Calculated properties

GaAlN2 (space group P3m1), -1.5% biaxial strain in the (0001) plane
functional: PET-MAD-S 1.6 (machine-learned potential)
remark: without LO-TO splitting
top optical phonon: 726 cm⁻¹

Ga2AsSb (space group P-4m2), on the lattice of In2AsSb
functional: PET-OMat-S (machine-learned potential)
lowest optical phonon at the zone centre (negative if imaginary): 68.15 cm⁻¹

PbGe2 (space group P3m1)
functional: PW91
density of states within about 0.4 eV of the Fermi level: 0.312 states/eV per atom

BaPI (space group Cc), (010) in-plane biaxial strain of +2.4%, no out-of-plane cell relaxation
functional: PW91
energy relative to the unstrained cell: 8.590 meV/atom
mean in-plane stress, positive in tension: 1.436 GPa

Co (space group Im-3m)
functional: rSCAN
net moment: 1.91 μB per atom
measured: saturation moment per atom = 1.41 μB (bcc)

ordered Sn0.5Ge0.5O2 (space group I4_1/a)
functional: rigid-ion Morse (force field)
volume: 10.9 Å³ per atom

Ta2O5 (space group Cmmm), (010) biaxial strain, ε = -1.2%
functional: DFT-PBEsol
longest distance from O to its first shell of neighbours: 2.213 Å
strain normal to the (010) plane: 0.774 %

rock salt CsCl
functional: revPBE
calculated smallest direct gap: 5.140 eV
measured: CsCl (Pm-3m): band gap = 8.3 eV

SnCoCu2S4 (space group Fmm2)
functional: DFT-r2SCAN
volume: 19.3 Å³ per atom
measured: SnCoCu2S4 (I-42m): volume = 19.63 Å³/atom (diffraction)

ordered Si0.25Ge0.75O2 (space group C2), under uniaxial strain of +3% in the [100] direction, other dimensions fixed
functional: DFT-PBEsol
mean electron mass: 0.51 electron masses

CoN (space group F-43m), uniaxial [111] strain of -2.4%
functional: DFT-PBE
lowest optical phonon at the zone centre (negative if imaginary): 606.9 cm⁻¹

BaCaTi2O6 (space group P4/mmm)
functional: DFT-r2SCAN
energy of formation: -3.44 eV per atom

TaLaO4 (space group Cmc2_1), (001) in-plane biaxial strain of +3.6%, no out-of-plane cell relaxation
functional: PET-OMAD-S+D3(BJ) (machine-learned potential)
remark: doubtful
energy relative to the unstrained cell: 25.82 meV/atom
mean in-plane stress, positive in tension: 5.172 GPa

α-PbO (space group P4/nmm), -0.5% biaxial strain in the (001) plane
functional: PET-OMat-S+D3(BJ) (machine-learned potential)
remark: without LO-TO splitting
top optical phonon: 407 cm⁻¹

WHf3O8 (space group P1)
functional: DFT-PBE
density of states within about 0.4 eV of the Fermi level: 0.406 states/eV per atom

ordered Mg0.5Cd0.5F2 (space group Cmmm)
functional: DFT-PBEsol
remark: without LO-TO splitting
top optical phonon: 483 cm⁻¹